Task: estimate the HSE12s result for Hf2PdAl3 (R-3m) (remark: without LO-TO splitting).
Answer: highest optical phonon frequency at Γ 465 cm^-1

Task: estimate the DFT (r2SCAN) result for Mg2CdC3N6 (C2/m).
Answer: longitudinal sound velocity vl (polycrystalline) 6.571 km/s, transverse acoustic velocity vT in polycrystalline form 3.006 km/s and θD from elastic constants 445.6 K

Task: estimate the PET-OMAD-S (machine-learned potential) result for SnSiGe2 (Pm) (+1% [010] uniaxial strain).
Answer: lowest optical phonon frequency at Γ (imaginary shown as negative) 34.89 cm^-1

Task: estimate the DFT-PBEsol result for Li5HF4 (R-3m) ((0001) biaxial strain, ε∥ = +3%, ε⊥ = 0).
Answer: E_strain 7.022 meV atom⁻¹ and average in-plane stress (σxx + σyy)/2 (tensile > 0) 4.364 GPa

Q: What does DFT (r2SCAN) give for CaTi2Au3 (P4/mmm)?
A: The total magnetic moment per atom is 0.38 μB/atom.

Q: What does hybrid DFT (HSE06) give for In2AlPSb2 (Cm) (at 2 GPa)?
A: The lowest optical phonon frequency at Γ (imaginary shown as negative) is 50.64 cm^-1.

Task: estimate the DFT (r2SCAN) result for Zr2VC3 (I4/mmm).
Answer: average volume per atom 11.8 A^3/atom

Q: What does DD-r2SCANH give for ZrSn2S3Se3 (P3m1) (biaxial ε∥ = -0.5%, (0001) plane)?
A: The calculated lowest direct band-gap energy E_dir is 1.832 eV.

Task: estimate the DFT (r2SCAN) result for Zr2TaIn (P4/mmm).
Answer: heat of formation -0.17 eV per atom

Task: estimate the hybrid DFT (HSE06) result for V2In (I4/mmm).
Answer: heat of formation -0.04 eV per atom

Q: What does r2SCAN+D3(BJ) give for KRb3Pt2H4 (P-4m2) (-0.8% [100] uniaxial strain)?
A: The calculated E_gap is 2.12 eV.

Task: estimate the DFT (r2SCAN) result for YAu (Cmcm).
Answer: average volume per atom 23.8 A^3/atom
As measured, YAu (Pm-3m) has a volume of 22.54 Å³/atom (diffraction).

Q: What does MACE-MPA-0 (machine-learned potential) give for TlBr2I (P6_3/mmc) (remark: doubtful: it relaxed to a cell whose proportions differ from the given one's by over 8%)?
A: The elastic stiffness coefficient c11 is 15.25 GPa, the elastic stiffness coefficient c12 is 9.95 GPa, the elastic stiffness coefficient c13 is 11.83 GPa, the elastic stiffness coefficient c33 is 18.93 GPa and the elastic stiffness coefficient c44 is -1.47 GPa.

Q: What does MS0 give for antiperovskite Cr3GaN (Pm-3m)?
A: The average volume per atom is 11.0 A^3/atom.

Task: estimate the DFT-PBEsol result for Sn3GeRuP4 (P1).
Answer: longitudinal sound velocity vl (polycrystalline) 5.387 km/s, transverse acoustic velocity vT in polycrystalline form 3.094 km/s and θD from elastic constants 372.9 K

Q: What does MACE-MPA-0 (machine-learned potential) give for RbNaMg2As2 (P4mm)?
A: The bulk modulus B is 21 GPa.

Task: estimate the mBEEF result for Sr2PtAgN (P4/mmm).
Answer: average volume per atom 22.9 A^3/atom

Task: estimate the PET-OMAD-S (machine-learned potential) result for Zn2HgAsI3 (Pm).
Answer: bulk modulus B 18 GPa

Q: What does AM05 give for Pb3CdSe4 (C2/m) (remark: doubtful: it includes the strain energy of another functional's geometry)?
A: The heat of formation is -0.51 eV per atom.

Task: estimate the r2SCAN+SOC result for Si2CGe (P-4m2) (remark: doubtful: the gap is so narrow that the bands may be crossed or inverted).
Answer: calculated E_gap 0.04 eV

Task: estimate the DFT (r2SCAN) result for GaO (Imm2) (+0.5% uniaxial strain along [010]) (remark: without LO-TO splitting).
Answer: highest optical phonon frequency at Γ 646 cm^-1

Task: estimate the PBEsol+SOC result for Ba2Ta2Se2OF2 (I4/mmm) (keeping the Ba2V2Se2OF2 lattice).
Answer: electronic DOS in a window of about ±0.2 eV centered on the Fermi energy 0.411 states/eV per atom

Task: estimate the DFT (r2SCAN) result for BaZrO3 (Imma).
Answer: average volume per atom 14.9 A^3/atom
Experimentally, BaZrO3 (Pm-3m) has a volume of 14.73 Å³/atom (diffraction).

Q: What does mBEEF give for OsHBr6 (C2/m) (at 2 GPa)?
A: The maximum site-projected spin moment is 1.721 Bohr magnetons.